When YSc2InN4 in I-4m2 is calculated with DFT-PBEsol, the elastic Debye temperature θD is 659.9 K.
We ran DFT-PBEsol on fcc Ni and found that its elastic Debye temperature θD is 513.7 K. When Ni (Fm-3m) is measured, the Debye temperature is 450 K (low-temperature value).
We ran DFT-PBEsol on AgNb in Cmmm, #65 (keeping the MoAg lattice) and found that its elastic Debye temperature θD is 302.7 K.
We ran DFT-PBE on Al2LaO6Y in P-3m1, #164 and found that its elastic Debye temperature θD is 487.9 K.
When Li2O6PSb in R-3, #148 is calculated with DFT-PBEsol, the elastic Debye temperature θD is 781.5 K.
We ran MACE-MPA-0 (machine-learned potential) on zinc-blende NSc and found that its elastic Debye temperature θD is 479.0 K. Measurements on NSc (Fm-3m) find a Debye temperature of 721 K.
When Hf3PtS8 in R-3m, #166 is calculated with DFT-PBE, the elastic Debye temperature θD is 238.8 K.
When marcasite-type RuSb2 in Pnnm is calculated with r2SCAN+rVV10, the elastic Debye temperature θD is 377.9 K. Measurements on RuSb2 (Pnnm) find a Debye temperature of 359 K (single crystal, calorimetric, specific heat).
When As4B3Ga in P3m1, #156 is calculated with DFT-PBEsol, the elastic Debye temperature θD is 502.7 K.
We ran DFT-PBEsol on ordered Ga0.5Al0.5N in P3m1, #156 and found that its elastic Debye temperature θD is 727.7 K.
When diamond cubic Si in Fd-3m, #227 is calculated with DFT-PBE, the elastic Debye temperature θD is 627.1 K. Experiment gives it a Debye temperature of 658 K (diamond, below 4 K).
When Ge10SiSn in Pm, #6 is calculated with PET-OMAD-S (machine-learned potential), the elastic Debye temperature θD is 303.4 K.
When CdMg3S3Se in Amm2, #38 is calculated with DFT-PBE, the elastic Debye temperature θD is 281.4 K.
We ran vdW-DF on ordered Hf0.5Zr0.5N in P4/mmm, #123 and found that its elastic Debye temperature θD is 533.2 K.
We ran rSCAN on bcc Fe in Im-3m, #229 and found that its elastic Debye temperature θD is 412.3 K. Experimentally, it has a Debye temperature of 470 K (compiled low-temperature limit).
We ran DFT-PBE on Na6Cl5Br in Cmmm and found that its elastic Debye temperature θD is 282.1 K.